Within EV93, MnSr2SeO6 (I4/m) (on the lattice of Sr2MnTeO6) (remark: doubtful: the gap is so narrow that the bands may be crossed or inverted) is found to have a theoretical bandgap energy of 0.07 eV.
Pd3Cr (Pm-3m) (on the lattice of CrRh3) was studied in PET-OMat-S (machine-learned potential) (remark: without LO-TO splitting), where its highest Γ-point phonon frequency equals 260 cm⁻¹.
Within r²SCAN+rVV10, B3N2Sb (R32) is found to have an effective mass of electrons of 0.89 m₀.
ordered Sr0.5Ca0.5BiBS4 (Cm) was studied in DFT (PBEsol), where its reciprocal of the direction-averaged inverse hole effective mass equals 0.599 m₀ and its maximum zone-centre phonon frequency ω_max of the modelled cell equals 888.5 cm⁻¹.
TiSc2N (Immm) was studied in PET-OMAD-S (machine-learned potential) (remark: without LO-TO splitting), where its highest Γ-point phonon frequency equals 580 cm⁻¹.
Nb5Cu (Cmmm) was studied in hybrid DFT (HSE06), where its lowest Γ-point phonon frequency excluding acoustic modes (imaginary reported as negative) equals 103.0 cm⁻¹.
Zn3HgCd2S6 (P3m1) (-1% biaxial strain in the (10-10) plane) was studied in DFT (PBEsol), where its strain energy equals 1.451 meV per atom and its mean biaxial stress (tension positive) equals -1.057 GPa.
CuLa2C (Immm) was studied in MACE-MPA-0 (machine-learned potential), where its formation energy per atom equals -0.06 eV per atom.
Al2BeTe4 (I-4) was studied in r²SCANh, where its theoretical bandgap energy equals 2.60 eV.
Within DFT (PBEsol), A15 Mo3Ge (Pm-3n) is found to have a Poisson's ratio (Voigt–Reuss–Hill average) of 0.284, a speed of sound (longitudinal, polycrystalline) of 6.526 km/s, a speed of sound (shear waves, polycrystal) of 3.582 km/s and a Debye temperature Θ_D from the average sound velocity of 485.0 K. Measurements on Mo3Ge (Pm-3n) find a Debye temperature of 510 K (polycrystal, calorimetric, low-temperature specific heat).
Sr2CaSbBr3 (P4/mmm) was studied in DFT (r2SCAN), where its orientationally averaged electronic relative permittivity ε_r,∞ equals 4.335 and its long-wavelength index of refraction (isotropic average) equals 2.082.
Within PET-MAD-S 1.6 (machine-learned potential), TiMgF6 (R-3) is found to have a lowest Γ-point phonon frequency excluding acoustic modes (imaginary reported as negative) of -28.62 cm⁻¹.
NiCu4 (C2/m) was studied in DFT (r2SCAN), where its average volume per atom equals 11.2 Å³ per atom.
Within PET-MAD-S 1.6 (machine-learned potential), InAgTe2 (I-42m) (-1% biaxial strain in the (110) plane) is found to have an average volume per atom of 33.7 Å³ per atom. In the lab, unstrained InAgTe2 (I-42d) shows a volume of 33.02 Å³/atom (diffraction).
Within DFT (r2SCAN), AlCuPdIr (F-43m) is found to have an average DOS within approximately ±0.2 eV of the Fermi level of 0.356 states/eV per atom and a mean Fermi speed of 5.744 10⁵ m/s.
Hf3CuAl3Si2 (P-62m) was studied in hybrid DFT (HSE06), where its theoretical bandgap energy equals 0.00 eV.
Within DFT (PBEsol), WHfV2S8 (Pmm2) is found to have an average DOS within approximately ±0.4 eV of the Fermi level of 0.469 states/eV per atom, a spin polarization near the Fermi level of 17.93 % and a largest atomic spin magnetic moment of 1.094 μ_B.
AuNCO (Cmcm) was studied in PBEsol+D3(BJ) (remark: doubtful: it includes the strain energy of another functional's geometry), where its formation energy per atom equals 0.42 eV per atom.
TlAgS (P3m1) (on the lattice of KTlS) was studied in mBJ, where its theoretical E_g^dir equals 0.977 eV.
Within DD-r²SCANH, GdCuO2 (P63/mmc) (at 4.5 GPa) is found to have a theoretical bandgap energy of 4.17 eV.
Within r²SCAN+SOC, TiZr2Al (I4/mmm) (on the lattice of ScZr2Al) is found to have an average DOS within approximately ±0.2 eV of the Fermi level of 0.929 states/eV per atom and a mean Fermi speed of 2.913 10⁵ m/s.
Within DFT (r2SCAN), L12 Ni3Ge is found to have a mean nearest-neighbor separation of 2.498 angstrom, a unit-cell edge length a of 3.533 angstrom and a ⟨d_NN⟩ (Ni site, 12-fold coordination) of 2.498 angstrom. Measurements on it find a = 3.567 Å (Cu3Au type).
TlPN2 (Fd-3m) (on the lattice of CsPN2) was studied in GAM (remark: without LO-TO splitting), where its highest Γ-point phonon frequency equals 1129 cm⁻¹.
Within SevenNet-l3i5 (machine-learned potential), ordered Ga0.5Al0.5BSb2 (Pmm2) is found to have a speed of sound (longitudinal, polycrystalline) of 4.035 km/s, a speed of sound (shear waves, polycrystal) of 2.057 km/s and a Debye temperature Θ_D from the average sound velocity of 238.8 K.